DFT results

Within DFT (LDA), Fe4RuSi7 [I4/mmm, tetragonal] (dopants close together) is found to have a DOS within ~0.4 eV of EF of 0.508 states/eV per atom.
the (001) Sc2NO surface [C2/c, monoclinic] (6.7 Å thick film) was studied in r2SCAN+D3(BJ), where its E_surf equals 1.71 J m-2.
A substitutional Au impurity at the Cu site in chalcopyrite CuBS2 (1-in-8 replacement) was studied in DFT-r2SCAN, where its unit cell dimension a equals 5.037 Å, its unit-cell parameter c equals 9.025 Å, its doped-site bond distance d_avg, averaged over the 4 nearest neighbours equals 2.395 Å and its ΔV/V (per-atom volumes) equals 1.870 %.
the (110) B2 YbIr surface (13.9 Å thick film) was studied in DFT-PBEsol, where its work function equals 3.63 eV.
Mo2WAl [P4/mmm, tetragonal] was studied in DFT-HSE06, where its bulk modulus B equals 249 GPa.
Tl substituting for In (site 1 of 2) in Ti2In5 [P4/mbm] (1 in 20) was studied in DFT-PBEsol, where its substitution energy E_sub equals 0.44 eV.
Within DFT-PBEsol, a substitutional Ir impurity at the Cu site in infinite-layer CaCuO2 (1-in-8 replacement) is found to have a DOS within ~0.4 eV of EF of 0.262 states/eV per atom, a spin polarization near the Fermi level of -9.45 %, a total spin moment ms of the cell of 1.586 Bohr magnetons and a max. atomic spin moment ms of 0.725 Bohr magnetons.
the (11-20) CaSnTeO6 surface [P312, trigonal] (7.9 Å thick film) was studied in DFT-r2SCAN, where its conduction band minimum below the vacuum level equals 5.28 eV.
A neutral vacancy on the In sublattice (4-fold site) in In4SnO8 [C2/m, monoclinic] (26-site supercell) was studied in optB88-vdW, where its total spin moment ms of the cell equals 3 Bohr magnetons and its max. atomic spin moment ms equals 0.777 Bohr magnetons.
Within DFT-HSE06, the (110) LaYAl2 surface [P4/mmm, tetragonal] (15.5 Å thick film) (remark: doubtful: it includes the strain energy of another functional's geometry) is found to have an E_surf of 1.04 J m-2.
MgTaIrZn [F-43m, cubic] was studied in MACE-MPA-0 (machine-learned potential), where its Voigt–Reuss–Hill shear modulus equals 51.41 GPa, its E_VRH equals 138.8 GPa, its single-crystal elastic constant C11 equals 181.6 GPa, its single-crystal elastic constant C12 equals 139.9 GPa, its single-crystal elastic constant C44 equals 92.58 GPa and its Poisson's ratio νH in the Hill approximation equals 0.350.
Within DFT-r2SCAN, L12 YTl3 is found to have a unit cell dimension a of 4.733 Å, a volumetric mass density of 10.99 g/cm³, a ⟨dNN⟩ of 3.347 Å and a minimum interatomic distance of 3.347 Å. Experiment gives it a = 4.678 Å (experimental value quoted from Havinga et al. 1970).
Within r2SCAN+rVV10+SOC, ordered ZnTe0.25Se0.75 [I4mm, tetragonal] is found to have a mean atomic volume of 23.8 Å^3/atom.
A neutral vacancy on the Na sublattice (10-fold site) in Na4CdAs2 [R-3m, rhombohedral] (28-atom simulation cell, with respect to the elemental phases) was studied in DFT (LDA) (remark: doubtful: it includes the strain energy of another functional's geometry), where its E_f equals 1.85 eV.
Within r2SCAN+D3(BJ), neutral F in an interstitial position in Mg2VI6 [P-31m, trigonal] (27-atom simulation cell, with respect to the elemental phases) is found to have an E_f of -2.10 eV.
Within r2SCAN+SOC, MgScRhIn3 [Pmma, orthorhombic] is found to have a DOS within ~0.4 eV of EF of 0.295 states/eV per atom.